r²SCAN run on β-WB, (001) in-plane biaxial strain of +1.2% finished: volume per atom = 10 Å^3/atom; vs experimental value: unstrained WB (I41/amd): volume = 10.27 Å³/atom (diffraction)
SevenNet-0 (machine-learned potential) run on C₁₀H₄F₂O₂Te [Pnma, orthorhombic] (remark: doubtful: it includes the strain energy of another functional's geometry) finished: ΔE_f = -0.3 eV atom⁻¹
BLYP run on ordered Mg₀.₂₅Cd₀.₇₅S₀.₂₅Se₀.₇₅ [P3m1, trigonal] finished: calculated band gap = 1.0 eV
GGA-PBEsol run on MgY3Sn2 [P4/mmm] finished: calculated band gap = 0.0 eV
HSE run on ordered Hf₀.₅Ti₀.₅O₂ [P4̄2₁m, tetragonal], (001) in-plane biaxial strain of -0.8% finished: calculated band gap = 4.0 eV; vs experimental value: Hf0.5Ti0.5O2 (orthorhombic, Pbcn): optical gap = 3.42 eV (film, annealed, indirect allowed transition, XPS Hf:Ti 0.38:0.62, optical absorption)
r²SCAN+SOC run on Mo₅WN₃ [P3m1, trigonal], (0001) in-plane biaxial strain of +1% finished: near-Fermi-level density of states (DOS, window half-width ≈ 0.2 eV) = 0.542 states/eV per atom, elastic strain energy = 4.138 meV/atom, half-trace of the in-plane stress tensor (compression negative) = 5.497 GPa
DFT-LDA run on SnZnSeTe [Amm2, orthorhombic] (remark: doubtful: it includes the strain energy of another functional's geometry) finished: ΔE_f = -0.1 eV atom⁻¹
r²SCAN run on Rh₃RuZr₂Hf₂ [Pm, monoclinic], ordered, space group Amm2, 20% unlike pairs finished: near-Fermi-level density of states (DOS, window half-width ≈ 0.4 eV) = 0.447 states/eV per atom, relative energy taking the Amm2 atomic ordering with 40% unlike-species pairs as zero = 28.22 meV/atom
GGA-PBEsol run on ordered AuAl₀.₅Ga₀.₅O₂ [R3̄m, rhombohedral] finished: bulk modulus B = 183 GPa
GGA-PBEsol run on Zn₃N₂ [R3̄c, rhombohedral] finished: volume per atom = 11 Å^3/atom
MACE-MPA-0 (machine-learned potential) run on L12 Al₃Ti finished: polycrystalline longitudinal elastic wave velocity v_l = 7.679 km s⁻¹, transverse acoustic velocity v_T in polycrystalline form = 4.392 km s⁻¹, θ_D from elastic constants = 582.3 K; vs experimental value: Al3Ti (I4/mmm): Debye temperature = 681 K (single crystal, 295 K, from elastic constants, ultrasonic velocities)
HSE run on NiZr₂GeSi [C2/m, monoclinic], (001) in-plane biaxial strain of +2.4% finished: calculated band gap = 0.0 eV
GGA-PBEsol run on MoRb₂OCl₅ [I4mm, tetragonal], cell parameters taken from K₂MoOCl₅ finished: net magnetization = 0.1 μB per atom
HSE run on NaHF₂ [R3̄m, rhombohedral] finished: calculated band gap = 9.1 eV
PET-OMat-S (machine-learned potential) run on W₄Ta₅ [P3̄m1, trigonal] finished: single-crystal elastic constant C44 = 67.54 GPa, polycrystalline Poisson's ratio ν (Hill average) = 0.371, polycrystalline longitudinal elastic wave velocity v_l = 4.231 km s⁻¹, transverse acoustic velocity v_T in polycrystalline form = 1.918 km s⁻¹, θ_D from elastic constants = 249.4 K
r²SCAN run on CsGeO₆I [P312, trigonal] finished: volume per atom = 17 Å^3/atom
GGA-PBEsol run on Cu₃CrLa₂P₄ [P4̄m2, tetragonal] finished: near-Fermi-level density of states (DOS, window half-width ≈ 0.2 eV) = 0.475 states/eV per atom, spin polarization around the Fermi energy = -5.58 %, maximum site-projected spin moment = 3.076 Bohr magnetons, magnetocrystalline anisotropy energy (positive for an easy axis) = -0.026 meV/atom, magnetocrystalline anisotropy constant K (K > 0 for an easy axis) = -0.255 MJ/m³, orbital part of the moment on the most strongly magnetic element = -0.012 Bohr magnetons
HSE run on Ba4Ta2O9 [P63/m], +2.4% uniaxial strain along [1-100] finished: calculated minimum vertical band gap = 5.622 eV, elastic strain energy = 3.113 meV/atom, uniaxial stress (tension positive) = 2.263 GPa
MACE-MPA-0 (machine-learned potential) run on BiNa₂Cs [Fm3̄m, cubic], cell parameters taken from CsNa₂Sb finished: bulk modulus B = 18 GPa
SevenNet-l3i5 (machine-learned potential) run on Pb2Zn2S3Te [R3m] finished: ΔE_f = -0.5 eV atom⁻¹
rVV10 run on Ti8Rh [I4/mmm] finished: volume per atom = 17 Å^3/atom
MACE-MPA-0 (machine-learned potential) run on PbZnNi₆ [P6̄m2, hexagonal] finished: single-crystal elastic constant C44 = 53.02 GPa, polycrystalline Poisson's ratio ν (Hill average) = 0.335, polycrystalline longitudinal elastic wave velocity v_l = 4.675 km s⁻¹, transverse acoustic velocity v_T in polycrystalline form = 2.328 km s⁻¹, θ_D from elastic constants = 333.4 K
HSE12s run on Bi₃PtNi [P2₁/m, monoclinic] finished: near-Fermi-level density of states (DOS, window half-width ≈ 0.2 eV) = 0.426 states/eV per atom
EAM (force field) run on Co5Ni7 [Cmmm] (remark: without LO-TO splitting) finished: ω_max(Γ) = 319 cm-1